DFT results

CaCo2Si2 (I4/mmm), +3% uniaxial strain along [110]; r²SCAN; volume: 15.0 Å³/atom
SrAg5 (P6/mmm), -3% biaxial strain in the (11-20) plane; CHGNet 0.3.0 (machine-learned potential); volume: 22.0 Å³/atom; vs lab value: unstrained SrAg5 (P6/mmm): volume 21.47 Å³/atom (diffraction)